Simulation summary

Crystal; Symmetry; System; Functional; Remark; Result; measured
Ca6Sn2O; Fm-3m; interstitial Na; a hydrogen-like model (on r2SCAN's band mass); a hydrogen-like estimate; "donor ionization energy ΔED from the conduction band edge 0.00 eV; min(ET − EV, EC − ET) for the deepest defect level 0.00 eV"; -
NbNiTe5; Cmcm, no. 63; -; r2SCAN+rVV10; -; bulk modulus B 38 GPa; -
cubic SrHfO3; Pm-3m, no. 221; -; HSE; -; computed energy gap 5.36 eV; band gap = 6.1 eV (cubic perovskite)
Al3BC3; P63cm, no. 185; neutral Al vacancy; r²SCAN; -; net magnetic moment of the vacancy supercell relative to the pristine supercell 1 Bohr magnetons; -
Mg16Ga8AsP7N32; Cm, no. 8; -; r2SCANh; -; cell volume per atom 11.0 Å3/atom; -
FeV2Se5; Cmcm, no. 63; -; r2SCAN+rVV10; -; "E_exf 19.6 meV/Å²; non-dispersion part of the exfoliation energy 2.93 meV/Å²"; -
Ba4Nb2O9; P63/m, no. 176; He at an interstitial site; r²SCAN; -; "binding energy of an extra helium atom to the host lattice -0.31 eV; effective volume of one added helium atom 3.0 Å3; Δμ_tot of the cell upon incorporation of a single He atom 0.00 Bohr magnetons"; -
Cu3TaTe4; P-43m, no. 215; (110) surface plane; r2SCAN+rVV10; -; surface energy γ 0.71 J/m^2; -
Mg2InSbN4; Pmn21, no. 31; -; a calculation of effective masses (r2SCAN on HSE06's structure, without spin-orbit coupling); -; energy separation between the highest and second-highest valence bands at the VBM k-point 0.06 eV; -
CaLaAlO4; I4mm; -; r2SCAN+rVV10; -; E_form -3.54 eV atom⁻¹; -
HgBeTe2; I-42d; As on Te's site; a hydrogen-like model (on r2SCAN+rVV10's band mass); a hydrogen-like estimate; "acceptor CTL w.r.t. VBM 0.02 eV; min(ET − EV, EC − ET) for the deepest defect level 0.02 eV"; -
Ta3Tc; P4/mmm, no. 123; (114) surface plane; r²SCAN; -; work function φ 3.81 eV; -
HfZr7N8; Fm-3m; -; r²SCAN; -; "shear modulus of elasticity 160 GPa; elastic modulus 401 GPa"; -
CuGa5Se8; P-42m; -; r²SCAN; -; net magnetization 0.00 μB per atom; -
eta-Ti4Zn2N; -; (311) surface plane; r2SCAN+rVV10; -; surface energy γ 2.36 J/m^2; -
PrIrP; I41md, no. 109; (112) surface plane; RPA, on RPBE's structures; -; H adsorption energy (RPA) -0.60 eV; -
Be2SnSiAs4; I-4, no. 82; (101) surface plane; r2SCAN+rVV10; may be polar; surface energy γ 1.17 J/m^2; -
alpha-Nb2C; Pnma, no. 62; dilute W dopant; r²SCAN; -; "enthalpy of solution of W 0.26 eV; enthalpy of solution of W at saturation 0.26 eV; volume change per W solute atom -3.0 Å3"; -
Cu2CdSiSe2S2; C2, no. 5; -; a search for surface states (r2SCAN); -; "computed energy depth to which empty surface states extend into the bandgap 0.00 eV; computed intrusion of filled surface bands into the bulk gap 0.00 eV; computed combined extension of occupied and unoccupied surface states into the gap 0.00 eV"; -
NiPtGa; C2/m, no. 12; -; r²SCAN; -; "volumetric mass density 13.51 g/cc; formation energy ΔEcp relative to the most competing phases 13 meV/atom; cohesive energy 4.86 eV atom⁻¹; DOS at the Fermi level 0.39 per eV per atom"; -
PtIn7Se20; P1, no. 1; -; r2SCAN+rVV10; -; E_form -0.37 eV atom⁻¹; -
pyrochlore Er2Mn2O7; -; (211) surface plane; RPBE; -; "RPBE-calculated adsorption energy E_ads for OH -0.51 eV; RPBE-calculated adsorption energy E_ads for OOH 2.68 eV; difference in adsorption energies ΔΔE_ads(OH − OOH) at the RPBE level -3.187 eV"; -
Fe2B; I4/mcm; -; GGA-PBEsol; -; "largest atomic magnetic moment 1.65 Bohr magnetons; volume magnetization μ0M 1.47 T; absolute spin polarisation at the Fermi level 14 %; energetic preference for ferromagnetism over the lowest-lying alternative ordering 61 meV per magnetic atom"; ordered moment = 1.9 μB (tetragonal CuAl2-type, for Fe), saturation magnetisation = 1.51 T (293 K)
Ba3W2O9; R-3c, no. 167; -; r²SCAN; -; computed energy gap 3.93 eV; -